DFT results

Al2WO6 (space group P-31m), (11-20) surface, 4.8 Å film | HLE17 | electron affinity: 6.13 eV
K2HfH2F4 (space group Amm2) | GGA-PBEsol | average volume per atom: 12.9 Å³/atom
SrMgAlSn2 (space group I-4m2), Bi substituting for Sn, 1 in 10 | HSE | substitution energy E_sub: -0.16 eV
Ga2Ru8TaZr5 (space group P2/m) | HSE | average volume per atom: 16.0 Å³/atom
A15 PtMo3 (space group Pm-3n), lithium substituting for molybdenum, 1 out of 24 | r²SCAN | D(E) averaged from about 0.4 eV below to about 0.4 eV above EF: 0.940 states/eV per atom
α-AlAgO2 | MS1 | calculated largest energy gap near the Fermi level: 1.601 eV | calculated E_LUMO − E_HOMO: 1.601 eV [measured: band gap 3.2 eV (3-layer polytype, powder, diffuse reflectance)]
ZnWO4 (space group P2/c), Sn substituting for W, 1 in 4 | r2SCAN+rVV10 | net spin magnetic moment per cell: 2 μ_B | highest spin moment of any atom: 0.711 μ_B
Ta2Si (space group I4/mcm), lead substituting for silicon, 1 out of 8 | r2SCAN+rVV10+SOC | D(E) averaged from about 0.4 eV below to about 0.4 eV above EF: 0.508 states/eV per atom
Cd5Hg3S8 (space group P3m1), I substituting for S (site 3 of 8), 1 in 24 | LAK (remark: doubtful) | calculated largest energy gap near the Fermi level: 0.712 eV
KHS (space group Pmc21), selenium substituting for sulfur (site 2 of 2), 1 out of 8 | GGA-PBEsol | cell length a: 8.487 Å | unit cell dimension b: 4.621 Å | c-axis length: 9.350 Å | average distance from the impurity site to its closest neighbour: 1.487 Å | per-atom volume change ΔV/V0: 1.369 %
ZnLaGe (space group I-4m2) | GGA-PBEsol | D(E) averaged from about 0.4 eV below to about 0.4 eV above EF: 0.554 states/eV per atom | Hill-averaged shear modulus GH: 55.21 GPa | isotropic Young's modulus in the Voigt–Reuss–Hill (VRH) scheme: 133.9 GPa | νH: 0.213 | polycrystalline P-wave velocity: 4.692 km/s | vt (polycrystal): 2.834 km/s
Ni2La2GeSi (space group P-6m2), cobalt substituting for nickel (next to 3 Ge), 1 out of 8 | optPBE-vdW | substitution energy E_sub: 0.56 eV
α-TeO2 | r²SCAN | second-order elastic constant C44: 26.72 GPa | νH: 0.298 [measured: C44 26.68 GPa (tetragonal, single crystal, 298 K), Poisson's ratio 0.33]
FeZr2Hf4As2 (space group Amm2) | HSE | formation energy from the elements: -0.55 eV atom⁻¹
AuPd4Sc (space group Cmmm), (100) facet, slab thickness = 8.0 Å | r²SCAN | average nearest-neighbor distance: 2.740 Å | slab thickness between the outermost nuclei: 6.225 Å | shortest interatomic distance d_min: 2.676 Å
Ga4AlN3P2 (space group C2), Si substituting for Ga (4-fold site), 1 in 12 | PET-OMat-S (machine-learned potential) | substitution energy E_sub: -0.37 eV
Cd4SSe3 (space group C2/m), (010) facet, slab thickness = 5.9 Å | HSE | work function φ: 5.06 eV
Sn2Cu (space group Fm-3m) | HSE | compression modulus: 69 GPa
BiSb3S2Te4 (space group Pm), 2D form, 2 monolayers | HSEsol (remark: doubtful) | valence band maximum below the vacuum level: 5.05 eV
BeP2 (space group C2/c), Li substituting for P (site 4 of 5), 1 in 32 | r²SCAN | substitution energy E_sub: 1.87 eV
PtHf6Te2 (space group P-62m) | PET-OMat-S (machine-learned potential) | Hill-averaged shear modulus GH: 27.23 GPa | isotropic Young's modulus in the Voigt–Reuss–Hill (VRH) scheme: 75.68 GPa | second-order elastic constant C11: 167.3 GPa | second-order elastic constant C12: 81.98 GPa | second-order elastic constant C13: 112.1 GPa | second-order elastic constant C33: 111.3 GPa
SnAg5 (space group R32), magnesium substituting for silver (next to 10 Ag and 2 Sn), 1 out of 20 | HSE | D(E) averaged from about 0.4 eV below to about 0.4 eV above EF: 0.233 states/eV per atom
Be26AsTe27 (space group F-43m) | HSEsol | highest spin moment of any atom: 0.191 μ_B
Pb4SnSe2Te3 (space group I4mm), (100) surface, 8.9 Å film | HSEsol | valence band maximum below the vacuum level: 4.82 eV
CuUGe (space group P-6m2), (11-20) facet, slab thickness = 4.1 Å | DFT-LDA | D(E) averaged from about 0.2 eV below to about 0.2 eV above EF: 2.814 states/eV per atom | spin polarization P close to the Fermi level: 62.49 % | highest spin moment of any atom: 1.719 μ_B
In5PAs4 (space group Imm2), (100) facet, slab thickness = 6.4 Å | r²SCAN | valence band maximum below the vacuum level: 5.19 eV
B2 AgSc, (110) facet, slab thickness = 14.4 Å | DFT-LDA | work function φ: 3.28 eV
Al2IrRu3Ta2 (space group P4mm) | PET-OMAD-S (machine-learned potential) (remark: without LO-TO splitting) | top zone-centre optical mode: 362 cm-1
GaLa3O (space group C2/m), neutral lanthanum vacancy defect (15-fold site), 30-atom simulation cell | r²SCAN | largest displacement of a host atom: 0.299 Å
Ta2Mo (space group C2/m) | OFR2 | D(E) averaged from about 0.4 eV below to about 0.4 eV above EF: 0.867 states/eV per atom
Rh3IrY2Ge4 (space group C222) | HSE | D(E) averaged from about 0.4 eV below to about 0.4 eV above EF: 0.308 states/eV per atom
Ni4PdPtFe2 (space group P4/mmm), neutral platinum vacancy defect, 32-atom simulation cell | r²SCAN | D(E) averaged from about 0.4 eV below to about 0.4 eV above EF: 0.603 states/eV per atom | spin polarization P close to the Fermi level: -53.73 % | net spin magnetic moment per cell: 40.68 μ_B | highest spin moment of any atom: 3.364 μ_B